AlSbO4 (Cmmm, No. 65) | HSE06 hybrid DFT | calculated smallest direct gap: 3.82 eV | calculated band gap with SOC: 3.82 eV
RbInHfO4 (P21/m) | r2SCAN meta-GGA | calculated smallest direct gap: 3.73 eV
BaIr4Sn2Sb10 (C2/m) | HSE06 hybrid DFT | calculated smallest direct gap: 0.25 eV | calculated band gap with SOC: 0.29 eV
Ba2ZrNbO6 (R-3, No. 148) | HSE06 hybrid DFT | calculated smallest direct gap: 2.15 eV
Ba23AgW7TcO48 (R3) | r2SCANh | calculated smallest direct gap: 2.21 eV | calculated band gap with SOC: 2.15 eV | crystal density: 6.88 g/cm3 | E_hull (compound itself excluded from the hull): 22 meV atom⁻¹
CuBe2GaTe4 (I-42m) | HSE06 hybrid DFT | calculated smallest direct gap: 2.33 eV | calculated band gap with SOC: 1.35 eV
La2H2TeF2 (R-3m, No. 166) | HSE06 hybrid DFT | calculated smallest direct gap: 2.46 eV | calculated band gap with SOC: 2.18 eV | crystal density: 6.02 g/cm3 | E_hull (compound itself excluded from the hull): 68 meV atom⁻¹
Li2FeO4 (Fd-3m, No. 227) | HSE06 hybrid DFT | calculated smallest direct gap: 2.34 eV
Ba2AcSF5 (P4/nmm, No. 129) | HSE06 hybrid DFT | calculated smallest direct gap: 3.33 eV
LiSrCaMg2ScN4 (P21/m, No. 11) | HSE06 hybrid DFT | calculated smallest direct gap: 3.52 eV | calculated band gap with SOC: 3.39 eV
MoTe2 (P63/mmc, No. 194) | HSE06+D3 | calculated smallest direct gap: 1.34 eV | calculated band gap with SOC: 0.86 eV | crystal density: 8.48 g/cm3 | E_hull (compound itself excluded from the hull): -120 meV atom⁻¹; vs experimental value: smallest direct gap 1.06 eV (roughly, as the A exciton's energy, at an unstated temperature, by spectroscopic ellipsometry, on exfoliated multilayer flakes), band gap 1.0 eV (2H), density 7.7 g/cm³
Cs4Li3MgSbTe3 (P4/nmm, No. 129) | HSE06+D3 | calculated smallest direct gap: 1.43 eV | calculated band gap with SOC: 1.20 eV | crystal density: 4.62 g/cm3 | E_hull (compound itself excluded from the hull): 0 meV atom⁻¹
K3CuTe2 (R-3c, No. 167) | HSE06 hybrid DFT | calculated smallest direct gap: 3.06 eV | calculated band gap with SOC: 2.66 eV | crystal density: 2.91 g/cm3 | E_hull (compound itself excluded from the hull): 20 meV atom⁻¹
Ta3Sb5O16 (P-1, No. 2) | DFT (PBEsol) | calculated smallest direct gap: 1.95 eV
BaGe (P21/c) | HSE06 hybrid DFT | calculated smallest direct gap: 0.58 eV | calculated band gap with SOC: 0.48 eV
Ge2TeO6 (P31m, No. 157) | HSE06 hybrid DFT | calculated smallest direct gap: 3.27 eV
HfP2S6 (R3, No. 146) | HSE06 hybrid DFT | calculated smallest direct gap: 2.96 eV
La2GaAlN4 (I-4) | HSE06 hybrid DFT | calculated smallest direct gap: 3.32 eV | calculated band gap with SOC: 3.18 eV
Be3N4Te (I-42m) | r2SCAN meta-GGA | calculated smallest direct gap: 2.76 eV
Tl2WO6 (Pbcn, No. 60) | HSE06 hybrid DFT | calculated smallest direct gap: 2.85 eV
ordered BeGe0.5Si0.5P2 (I-4, No. 82) | HSE06 hybrid DFT | calculated smallest direct gap: 1.93 eV
La6O8(O2) (C2/m, No. 12) | HSE06 hybrid DFT | calculated smallest direct gap: 5.34 eV | calculated band gap with SOC: 5.27 eV
WO3 (P2/c, No. 13) | r2SCAN+U | calculated smallest direct gap: 2.98 eV; vs experimental value: WO3 (P21/c): smallest direct gap 3.5 eV (direct optical gap, photoelectrochemical)
AgIrS2 (P21/m, No. 11) | r2SCANh | calculated smallest direct gap: 2.00 eV | calculated band gap with SOC: 1.73 eV | crystal density: 7.74 g/cm3 | E_hull (compound itself excluded from the hull): -30 meV atom⁻¹
AgZn2InS4 (I-42m, No. 121) | HSE06 hybrid DFT | calculated smallest direct gap: 2.18 eV
Ra2GeO4 (Pnma) | HSE06 hybrid DFT | calculated smallest direct gap: 5.31 eV
Ti3SnO8 (C2/m, No. 12) | HSE06 hybrid DFT | calculated smallest direct gap: 4.17 eV | calculated band gap with SOC: 4.04 eV | crystal density: 4.20 g/cm3 | E_hull (compound itself excluded from the hull): 161 meV atom⁻¹
Mg2CdSe3 (Cc, No. 9) | HSE06 hybrid DFT | calculated smallest direct gap: 2.89 eV | calculated band gap with SOC: 2.76 eV
Ba2SrUO6 (P21/c, No. 14) | HSE06 hybrid DFT | calculated smallest direct gap: 4.28 eV | crystal density: 6.68 g/cm3
SrRuH8 (I4mm, No. 107) | HSE06 hybrid DFT | calculated smallest direct gap: 4.78 eV | calculated band gap with SOC: 4.74 eV
Cd4Ta2O9 (P-3c1, No. 165) | HSE06 hybrid DFT | calculated smallest direct gap: 3.53 eV | calculated band gap with SOC: 3.51 eV
ordered GeTe0.25Se0.75 (R3m, No. 160) | HSE06 hybrid DFT | calculated smallest direct gap: 0.39 eV